Computed values

Task: estimate the HSE06+D3(BJ) result for AuI (#12).
Answer: computed width of the largest electronic gap close to EF 2.006 eV and computed E_LUMO − E_HOMO 2.006 eV

Q: What does HSE give for the Ta_In defect in InSiTe3 (#162) (1 in 6)?
A: The computed width of the largest electronic gap close to EF is 0.532 eV and the computed E_LUMO − E_HOMO is 0.000 eV.

Task: estimate the LMBJ result for Sc4C3 (#220).
Answer: computed width of the largest electronic gap close to EF 0.744 eV and computed E_LUMO − E_HOMO 0.744 eV

Experiment gives CuGaTe2 (I-42d) a band gap of 1.24 eV (chalcopyrite).
Q: What does PBEsol+D3(BJ) give for chalcopyrite CuGaTe2?
A: The computed width of the largest electronic gap close to EF is 0.351 eV and the computed E_LUMO − E_HOMO is 0.351 eV.

Q: What does r2SCAN+D4 give for ordered Ag2Se0.25Te0.75 (#1)?
A: The computed width of the largest electronic gap close to EF is 0.328 eV and the computed E_LUMO − E_HOMO is 0.328 eV.

Task: estimate the HSE result for the Al_Ga defect (6-fold site) in Ca2Ga2O5 (#46) (1 in 8).
Answer: computed width of the largest electronic gap close to EF 4.271 eV and computed E_LUMO − E_HOMO 4.271 eV

Q: What does HSE give for the Bi_As defect in CaGa2As2 (#194) (6.25% Bi)?
A: The computed width of the largest electronic gap close to EF is 0.383 eV and the computed E_LUMO − E_HOMO is 0.383 eV.

In the lab, BeS (F-43m) shows a band gap of 5.5 eV.
Task: estimate the DD-r2SCANH result for B3 BeS.
Answer: computed width of the largest electronic gap close to EF 4.775 eV and computed E_LUMO − E_HOMO 4.775 eV

Q: What does HSE12s give for BeAs2 (#15)?
A: The computed width of the largest electronic gap close to EF is 1.030 eV and the computed E_LUMO − E_HOMO is 1.030 eV.

Q: What does HSE give for PbCdSeTe (#160)?
A: The computed width of the largest electronic gap close to EF is 2.070 eV and the computed E_LUMO − E_HOMO is 2.070 eV.

Q: What does MS2 give for the Ge_Al defect (site 1 of 3) in Ga3Al3P5Sb (#8) (1 in 9)?
A: The computed width of the largest electronic gap close to EF is 0.858 eV and the computed E_LUMO − E_HOMO is 0.000 eV.

Task: estimate the LDA result for the Ga_Cd defect in MgCdZn4S6 (#146) (1 in 4) (remark: doubtful: the moment doesn't fit the electron count, so bands are partly filled on this k-mesh).
Answer: computed width of the largest electronic gap close to EF 1.751 eV and computed E_LUMO − E_HOMO 0.000 eV

Q: What does HISS give for SrV2O5 (#59) (remark: doubtful)?
A: The computed width of the largest electronic gap close to EF is 4.670 eV.

Task: estimate the DD-r2SCANH result for Cs5AuO2Se (#123).
Answer: computed width of the largest electronic gap close to EF 3.422 eV and computed E_LUMO − E_HOMO 3.422 eV

Task: estimate the r²SCAN result for the Au_Ag defect in Ag2HgSnS2Se2 (#5) (12.5% Au).
Answer: computed width of the largest electronic gap close to EF 0.437 eV and computed E_LUMO − E_HOMO 0.437 eV

Q: What does TM give for the neutral Au_Sb defect in ordered Cs2AuAs0.5Sb0.5 (#38) (32-atom cell)?
A: The computed width of the largest electronic gap close to EF is 0.522 eV and the computed E_LUMO − E_HOMO is 0.522 eV.

In experiments on SrHfO3 (cubic perovskite, Pm-3m), the band gap is 6.1 eV.
Task: estimate the DD-r2SCANH result for tetragonal SrHfO3.
Answer: computed width of the largest electronic gap close to EF 6.730 eV and computed E_LUMO − E_HOMO 6.730 eV

Task: estimate the GGA-PBEsol result for the N_O defect (site 2 of 4) in RbEuS2O8 (#15) (1 in 32).
Answer: computed width of the largest electronic gap close to EF 3.341 eV and computed E_LUMO − E_HOMO 0.000 eV

Experimentally, undoped Lu2SiO5 (C2/c) has an optical gap of 6.6 eV (8 K).
Task: estimate the DD-r2SCANH result for the Ce_Lu defect (site 2 of 2) in Lu2SiO5 (#14) (1 in 8) (remark: doubtful).
Answer: computed width of the largest electronic gap close to EF 5.398 eV

Task: estimate the HSE result for the neutral Sn_Sr defect in Sr2HfSnO6 (#14) (40-atom cell).
Answer: computed width of the largest electronic gap close to EF 4.905 eV and computed E_LUMO − E_HOMO 4.905 eV

Q: What does HSE give for the Nb_Ge defect in Cu2ZnGeTe4 (#121) (1 in 5) (remark: doubtful)?
A: The computed width of the largest electronic gap close to EF is 0.819 eV and the computed E_LUMO − E_HOMO is 0.819 eV.

Q: What does HISS give for LiSc2TaO6 (#146)?
A: The computed width of the largest electronic gap close to EF is 6.848 eV and the computed E_LUMO − E_HOMO is 6.848 eV.

Q: What does HSE give for Ga7P2As3Sb2 (#1)?
A: The computed width of the largest electronic gap close to EF is 0.955 eV and the computed E_LUMO − E_HOMO is 0.955 eV.

Task: estimate the HSE result for the neutral Va_N defect in CdIn2GeN4 (#121) (32-atom cell).
Answer: computed width of the largest electronic gap close to EF 1.645 eV and computed E_LUMO − E_HOMO 0.000 eV